orthorhombic Ca3SiBr2 in Immm by r2SCAN+rVV10 => cell volume per atom 28.4 A^3/atom
YAsO3 in Pnma, neutral O vacancy, O-rich by HSE06 hybrid DFT => formation energy 4.15 eV
rhombohedral Ba2Mg2Al15 in R-3m, (10-11) facet by r2SCAN+rVV10 => surface energy σ 0.88 J/m²
cubic MnPt6Cu in Fm-3m, (331) facet by r2SCAN meta-GGA => surface energy σ 1.98 J/m²
tetragonal Ge2SiO6 in P42/mnm by HSE06 hybrid DFT => E_f -2.03 eV/atom
HfMo2 in Fd-3m by r2SCAN meta-GGA => bulk modulus 205 GPa
orthorhombic Y2(SeO4)3 in Pbcn, (100) facet by r2SCAN meta-GGA (remark: on (100), next to O) => final-state energy for H2 dissociation onto adjacent sites (r2SCAN) -3.29 eV
LaAu2Ga2 in P4/nmm by r2SCAN meta-GGA => theoretical band gap Eg 0.00 eV
monoclinic GeSeS in P21/c by r2SCAN+rVV10 => E_f -0.33 eV/atom
orthorhombic In3CrF6 in Pmn21 by r2SCAN+U => E_f -2.33 eV/atom
monoclinic BiSe2 in C2/m, orbitals: Bi Se by r2SCAN+D3 => theoretical electronic band gap of an unsupported layer 1.49 eV
tetragonal GaAlP2 in P-4m2 by HSE06 with spin-orbit coupling where it matters, at 300 K => density of states effective mass of holes calculated with the HSE06 hybrid functional 0.94 m_e
orthorhombic MoRh2 in Pnma, (013) facet by r2SCAN meta-GGA => surface energy σ 2.91 J/m²
Sr23Ca8CuO32 in Pmmm by r2SCAN0 (remark: the magnetic order is undecided) => net magnetization 0.02 μB per atom
two-layer pseudowollastonite (CaSiO3) by HSE06 hybrid DFT => net magnetization 0.00 μB per atom
orthorhombic Ba3Fe2TiO8 in Ama2 by r2SCAN+U => G-modulus 62 GPa, elastic modulus (E) 156 GPa
tetragonal SrMg8Al4 in I4/mmm by r2SCAN meta-GGA => G-modulus 31 GPa, elastic modulus (E) 76 GPa
monoclinic Sc5ZrN4 in C2/m, (100) facet by r2SCAN meta-GGA => surface energy σ 1.22 J/m²
TbCoGa5 in P4/mmm, no spin by r2SCAN meta-GGA (remark: 4f levels left out) => theoretical band gap Eg 0.00 eV
cubic DyRh3B in Pm-3m, (111) facet by r2SCAN meta-GGA => r²SCAN adsorption energy of H2O -0.93 eV, r²SCAN adsorption energy of NH3 -1.08 eV, r²SCAN relative adsorption energy ΔΔE_ads(H2O − NH3) 0.147 eV
VNi2Ir in I-4m2, (112) surface, no spin by r2SCAN meta-GGA => surface energy σ 2.52 J/m²
monoclinic LaMg11Ni in C2/m by r2SCAN meta-GGA => average vacancy-set energy 1.00 eV
ZnIn4P4S in R3m, (10-11) surface by r2SCAN meta-GGA => surface energy σ 0.89 J/m²
cubic CuIn5Se4S4 in F-43m by HSE06 hybrid DFT => theoretical smallest direct band-gap energy Eg,dir 0.35 eV, theoretical SOC-corrected band gap 0.18 eV; vs observed: CuIn5Se4S4 (phase not stated): band gap 1.3 eV (film, spray pyrolysis)
tetragonal LaNiSb2 in P4/nmm by r2SCAN meta-GGA => cell volume per atom 24.6 A^3/atom
tetragonal SmVO4 in I41/amd by r2SCAN meta-GGA => crystal density 5.23 g/cc, energy relative to the most stable decomposition products -233 meV/atom
tetragonal CdIn2GeAs4 in I-42m, (102) facet by RPBE (remark: relaxed again to a volume 9% larger than its try's) => E_ads(H) from RPBE 0.11 eV
tetragonal Ag4Zn7In4GeTe16 in I-4 by HSEsol => crystal density 5.82 g/cc, energy relative to the most stable decomposition products 40 meV/atom
Zn3In2O6 in P1, (001) surface by r2SCAN meta-GGA => H2O adsorption energy at a metal or metalloid cation site -0.56 eV, CO adsorption energy at a metal or metalloid cation site -0.17 eV, E_ads(CO) − E_ads(H2O) on a metal or metalloid ion 0.39 eV
hexagonal RuB in P-6m2 by DFT (PBEsol) => bulk modulus 333 GPa; vs observed: bulk modulus 261 GPa (powder)
tetragonal Nd5AsS4 in I4/m by r2SCAN meta-GGA (remark: 4f moments left out) => net magnetization 0.00 μB per atom
half-Heusler ScPtSb in F-43m by r2SCAN meta-GGA => maximum eigenvalue of the hole effective-mass tensor 0.35 m_e, energy separation between the highest and second-highest valence bands at the VBM k-point 0.00 eV, smallest energy separation to the next band among states near the valence band maximum 0.00 eV, abs(Ev↑ − Ev↓) 0.00 eV